First-principles data

At the r2SCAN level, Ni3Pd3C2 (C2) shows a V/N of 11.4 Å^3/atom. According to HSE06, orthorhombic In₂STe₂ (Imm2) has a V/N of 34.4 Å^3/atom. At the PET-OMAD-S (machine-learned potential) level, tetragonal Hf₅CN₄ (I4/mmm) shows a V/N of 11.5 Å^3/atom. According to MACE-MPA-0 (machine-learned potential), Ca3IrO6 (R-3) has a V/N of 14.2 Å^3/atom. According to r2SCAN, tetragonal Ba₂Sr₂CuAgSb₂ (P4̄m2) has a V/N of 33.3 Å^3/atom. At the PET-OMat-S (machine-learned potential) level, orthorhombic CoPt₃Cu₂ (Pmm2) shows a V/N of 13.8 Å^3/atom. According to EAM (force field), triclinic Ni₄CuAg (P1̄) has a V/N of 12.3 Å^3/atom. At the PBEsol level, tetragonal WIr₂Al (P4/mmm) shows a V/N of 14.0 Å^3/atom. At the MACE-MPA-0 (machine-learned potential) level, monoclinic Zr₂Ti₂MoC₄ (Cm) shows a V/N of 12.6 Å^3/atom. According to r2SCAN, orthorhombic Mg₂LaPd (Cmcm) has a V/N of 23.8 Å^3/atom. According to r2SCAN+D3(BJ), Y4Ag4Se3STe4 (Pm) has a V/N of 26.4 Å^3/atom. According to HSE06, monoclinic BeMg₂TeSeS (Cm) has a V/N of 23.9 Å^3/atom. According to HSE06, monoclinic W₂Mo₂NbCrC₆ (Cm) has a V/N of 10.1 Å^3/atom. According to HSE12s, FeRh4AuGa2 (P4/mmm) (remark: doubtful: it relaxed to a cell whose proportions differ from the given one's by over 8%) has a V/N of 14.0 Å^3/atom. At the r2SCAN+rVV10 level, Sn4Ge4SeS7 (P1) shows a V/N of 23.2 Å^3/atom. According to rVV10, tetragonal Ag₂WSe₄ (I4̄2m) has a V/N of 27.4 Å^3/atom. According to SevenNet-l3i5 (machine-learned potential), tetragonal Ag₂InBS₄ (I4̄) has a V/N of 20.8 Å^3/atom. According to PBEsol, orthorhombic Y₃Ag₂PdSi₂Ge (Amm2) has a V/N of 19.2 Å^3/atom. At the HSE06 level, CoNiAuAgSn4 (Cm) shows a V/N of 19.4 Å^3/atom. At the r2SCAN+rVV10 level, hexagonal TiCu₃Al₂ (P6₃/mmc) shows a V/N of 13.4 Å^3/atom. At the r2SCAN level, trigonal BaCaAg₂Zn₂ (P3̄m1) shows a V/N of 25.5 Å^3/atom. According to MACE-MPA-0 (machine-learned potential), orthorhombic Sb₂O₃ (Pccn) has a V/N of 18.8 Å^3/atom. Experimentally, it has a volume of 16.56 Å³/atom (diffraction). At the r2SCAN+D3(BJ)-ATM level, orthorhombic AgGaS₂ (Pna2₁) shows a V/N of 21.3 Å^3/atom. When AgGaS2 (I-42d) is measured, the volume is 21.30 Å³/atom (diffraction). At the EAM (force field) level, tetragonal WCo₂Ni (I4/mmm) (remark: doubtful: it relaxed to a cell whose proportions differ from the given one's by over 8%) shows a V/N of 12.1 Å^3/atom. According to PET-MAD-S 1.6 (machine-learned potential), tetragonal CuPAs₂ (I4̄2d) has a V/N of 19.9 Å^3/atom. At the PBEsol level, Ag2AsS3 (Imm2) shows a V/N of 21.7 Å^3/atom. At the PBEsol level, monoclinic Ca₃ScNBiSb (C2/c) shows a V/N of 24.0 Å^3/atom. According to PET-OMAD-S (machine-learned potential), Ca2MgAg3 (P-3m1) has a V/N of 22.0 Å^3/atom. At the PBEsol level, monoclinic Pt₃Pd₇ (C2/m) shows a V/N of 14.7 Å^3/atom. According to HSE06, Cs2NbSeCl5 (I4mm) has a V/N of 33.7 Å^3/atom. According to PBEsol, rhombohedral AgPd₄Sn (R3) has a V/N of 15.7 Å^3/atom. At the r2SCAN level, Ga2Al3PAs4 (R3m) shows a V/N of 22.3 Å^3/atom.